Computed values

Task: estimate the PBE result for the (10-10) surface of HfNb2Zr3C3N3 (space group P31m) (4.8 Å film).
Answer: mean nearest-neighbour distance 2.080 Å, film thickness measured between the outermost atomic centers 3.134 Å and shortest interatomic distance d<sub>min</sub> 1.968 Å

Q: What does PBE give for the point defect Sb<sub>Si</sub> (next to 3 Co and 6 Ti) in hexagonal Ti<sub>3</sub>Co<sub>3</sub>GeSi<sub>2</sub> (space group P-6, #174) (on 1 of 6 sublattice sites)?
A: The mean density of states in a window of roughly ±0.4 eV centred on E<sub>F</sub> is 0.768 states/eV per atom.

Task: estimate the PET-OMat-S (machine-learned potential) result for the point defect As<sub>Se</sub> (site 3 of 6) in trigonal Pt<sub>4</sub>SSe<sub>6</sub>Te (space group P3m1, #156) (on 1 of 24 sublattice sites) (remark: doubtful: it includes the strain energy of another functional's geometry).
Answer: substitution energy 0.23 eV

Task: estimate the PBE+D3(BJ) result for a sheet of Bi5SbTe9 (space group Cm) (1 layer).
Answer: mean nearest-neighbour distance 3.058 Å, separation of the outermost nuclei along the surface normal 7.542 Å and unit-cell edge length a 7.495 Å

Q: What does optB86b-vdW give for the orthorhombic PtAgCuZn (110) surface (space group Pmm2, #25) (6.7 Å thick film) (remark: doubtful: the k-mesh, or the interpolation on it, may be too coarse)?
A: The E<sub>vac</sub> − E<sub>F</sub> is 5.03 eV.

Q: What does PBE+D4 give for the trigonal ordered Ga<sub>0.5</sub>Al<sub>0.5</sub>N (11-20) surface (space group P3m1, #156) (9.4 Å thick film) (remark: doubtful: it includes the strain energy of another functional's geometry)?
A: The surface energy is 2.42 J m-2.

Task: estimate the PET-MAD-S 1.6+D3(BJ) (machine-learned potential) result for 1T-SnSSe.
Answer: highest phonon frequency at q = 0 for the cell used in the calculation 322.8 1/cm

Q: What does PBEsol give for the monoclinic Sb<sub>2</sub>SeTe<sub>2</sub> (010) surface (space group C2/m, #12) (4.2 Å thick film)?
A: The mean nearest-neighbour distance is 2.661 Å, the film thickness measured between the outermost atomic centers is 3.300 Å and the shortest interatomic distance d<sub>min</sub> is 2.548 Å.

Q: What does HSE06@PBE give for the monoclinic BaSeS (010) surface (space group Cc, #9) (9.6 Å thick film)?
A: The EA is 2.64 eV.

Task: estimate the PBE+D3(BJ) result for GeSSe (space group P3m1).
Answer: unit-cell edge length a 3.509 Å, lattice parameter c 5.820 Å, density 4.915 g/cm3, mean nearest-neighbour distance 2.479 Å and average interlayer distance d 5.820 Å
As measured, GeSSe (α) has a density of 4 g/cm³.

Q: What does PBE+D3(BJ) give for a sheet of hexagonal GaTe (space group P63/mmc) (4 layers)?
A: The EA is 4.22 eV.

Q: What does PBEsol+D3 give for a sheet of orthorhombic In<sub>2</sub>Te<sub>5</sub> (space group Cmc2<sub>1</sub>, #36) (2-layer stack)?
A: The EA is 4.02 eV.

Task: estimate the r²SCAN result for the neutral point defect N<sub>i</sub> in Mo<sub>2</sub>GaC MAX phase (supercell size: 32 atoms).
Answer: mean density of states in a window of roughly ±0.4 eV centred on E<sub>F</sub> 0.491 states/eV per atom

Task: estimate the HSE06 result for trigonal PbSbAsO<sub>6</sub> (space group P312, #149).
Answer: calculated band gap 3.15 eV

Task: estimate the r2SCAN+D3(BJ) result for a sheet of monoclinic WMoS<sub>2</sub>Te<sub>2</sub> (space group Cm, #8) (1 monolayer).
Answer: E<sub>vac</sub> − E<sub>VBM</sub> 5.21 eV

Q: What does PBE give for tetragonal Sc<sub>2</sub>Ga<sub>4</sub>YAlN<sub>8</sub> (space group I-4m2, #119)?
A: The conduction-band effective mass is 0.25 mₑ.

Q: What does HSE06 give for tetragonal LiAlO<sub>2</sub> (space group P4<sub>1</sub>2<sub>1</sub>2, #92)?
A: The calculated direct gap E<sub>g</sub>,dir is 6.503 eV.

Q: What does PBE+D3 give for the K2NiF4-type Ba<sub>2</sub>PbO<sub>4</sub> (001) surface (19.9 Å thick film)?
A: The EA is 2.57 eV.

Task: estimate the HSE06@PBE result for alpha-quartz SiO<sub>2</sub> (space group P3<sub>2</sub>21, #154).
Answer: calculated direct gap E<sub>g</sub>,dir 7.877 eV
In the lab, SiO2 (P42/mnm) shows an optical gap of 8.75 eV (single crystal, 290 K, optical absorption threshold).

Task: estimate the rVV10 result for a sheet of MnZnCl4 (space group C2/m) (1 layer).
Answer: mean nearest-neighbour distance 2.514 Å, separation of the outermost nuclei along the surface normal 2.809 Å, unit-cell edge length a 3.643 Å and length of lattice vector b 6.326 Å

Q: What does PET-MAD-S 1.6 (machine-learned potential) give for the (001) surface of NbS2 (space group I41/amd) (7.2 Å film)?
A: The surface energy is 0.69 J m-2.

Q: What does LDA give for an O_N center in monoclinic AuCa₂N (space group P2₁/m, no. 11) (sublattice concentration 1/8) (remark: doubtful: it includes the strain energy of another functional's geometry)?
A: The substitution energy is -4.50 eV.

Q: What does PBEsol give for the neutral point defect Li<sub>i</sub> in cubic Zr<sub>3</sub>N<sub>4</sub> (space group I-43d, #220) (28-atom supercell, Zr-rich conditions)?
A: The E<sub>form</sub> is 0.60 eV.

Task: estimate the HSE06@PBE result for a (100) film of SrCdGeTe<sub>4</sub> (film thickness ~13 Å, plane indexed on the ordered lattice).
Answer: E<sub>vac</sub> − E<sub>VBM</sub> 5.77 eV